Simulation summary

## monoclinic As7PS12 in Pm
HSE06+D3 results
computed E_g^dir: 1.925 eV

## hexagonal CaF2 (calcium fluoride) in P63/mmc
WC results
computed E_g^dir: 5.902 eV
measured: CaF2 (Fm-3m): smallest direct gap = 12.1 eV (far-UV reflectance)

## tetragonal ordered Mg0.4Cd0.2Zn0.4S in I-4m2
HSE06 results
computed E_g^dir: 3.461 eV

## trigonal Ti3Si5C8 in P3m1, +2% biaxial strain parallel to (11-20)
HSE06 results
computed E_g^dir: 1.357 eV
strain energy E_s: 12.05 meV per atom
mean in-plane stress σ_∥ (positive = tensile): 8.589 GPa